DFT results

Task: estimate the PET-OMat-S (machine-learned potential) result for HP-Bi2O3 (space group P31c) (-1.6% biaxial strain in the (0001) plane).
Answer: volume 16.3 Å³ per atom
Measurements on unstrained Bi2O3 (P-421c) find a volume of 16.88 Å³/atom (diffraction).

Task: estimate the LDA result for CoPd3 (space group P4/mmm).
Answer: volume 13.3 Å³ per atom

Task: estimate the r2SCAN result for ordered Mg0.6Hg0.4Te (space group R3m).
Answer: volume 34.5 Å³ per atom

Task: estimate the LDA result for SnAl3Co4 (space group P4/mmm).
Answer: volume 11.8 Å³ per atom

Task: estimate the r2SCAN+rVV10 result for Zr6CN5 (space group P4/mmm).
Answer: volume 12.2 Å³ per atom

Q: What does HSE06 give for ZrN (space group P-62m)?
A: The volume is 13.0 Å³ per atom.
Experimentally, ZrN (Fm-3m) has a volume of 11.99 Å³/atom (diffraction).

Task: estimate the PBEsol result for Sn2Ru2Ba (space group I4/mmm).
Answer: volume 23.4 Å³ per atom

Task: estimate the SevenNet-0 (machine-learned potential) result for TaCo2Al (space group Fm-3m) (-0.75% biaxial strain in the (001) plane).
Answer: volume 13.2 Å³ per atom

Task: estimate the PBEsol result for Rb2KIrBr6 (space group Fm-3m).
Answer: volume 33.3 Å³ per atom

Task: estimate the PET-MAD-S 1.6 (machine-learned potential) result for ordered KCuSe0.25S0.75 (space group Imm2).
Answer: volume 22.3 Å³ per atom

Q: What does PBEsol give for Cs3TaO2S2 (space group Imm2) (at 1.5 GPa)?
A: The volume is 30.2 Å³ per atom.

Task: estimate the r2SCAN result for CuSbS (space group Pmn2_1).
Answer: volume 19.7 Å³ per atom

Q: What does r2SCAN+D4 give for CuAgLa2Si2 (space group P-6m2)?
A: The volume is 22.4 Å³ per atom.

Task: estimate the r2SCAN result for ordered SrNi2Si0.5Ge1.5 (space group Amm2).
Answer: volume 17.6 Å³ per atom

Task: estimate the SevenNet-l3i5 (machine-learned potential) result for Co3V2 (space group I4/mmm).
Answer: volume 11.4 Å³ per atom

Q: What does Stillinger-Weber (force field) give for hexagonal ZnTe (space group P6_3mc) (+1.2% biaxial strain in the (10-10) plane)?
A: The volume is 28.7 Å³ per atom.
Experiment gives unstrained ZnTe (P63mc) a volume of 27.59 Å³/atom (diffraction).